[DFT-HSE06] orthorhombic Zn5Au2Ca (space group Immm, #71): calculated band gap = 0.00 eV
[AM05] trigonal Pt2LaSrAs2 (space group P-3m1, #164): calculated band gap = 0.00 eV
[DFT-HSE06] rhombohedral AuBa2S2Br (space group R-3m, #166): calculated band gap = 3.48 eV
[HSE12] rhombohedral SiP (silicon phosphide) (space group R3m, #160), 2D form, 2-layer stack: calculated band gap = 1.89 eV; vs experiment: bulk SiP (Cmc21): band gap 1.71 eV
[DFT-PBEsol] CaH2PbO2Br2 (space group Cm), (010) surface, 5.8 Å film: calculated band gap = 3.15 eV
[DFT-HSE06] tetragonal TiZr2O6 (space group P42/mnm, #136), (100) face, slab thickness = 7.1 Å: calculated band gap = 4.45 eV
[optB88-vdW] tetragonal Mo2WTi2Ta (space group P4/mmm, #123): calculated band gap = 0.00 eV
[HSEsol] orthorhombic PtPdF8 (space group Imm2, #44): calculated band gap = 2.55 eV
[WC] Au2Ag3Zn6 (space group C2/m), (100) surface, 12.5 Å film: calculated band gap = 0.00 eV
[HISS] tetragonal Co2RuTa (space group I4/mmm, #139): calculated band gap = 0.00 eV
[DFT-HSE06] TaIrSi (space group Pnma), (110) surface, 8.1 Å film: calculated band gap = 0.00 eV
[rVV10] TaMoSe3Te (space group Cm), sheet, 1 layer: calculated band gap = 0.17 eV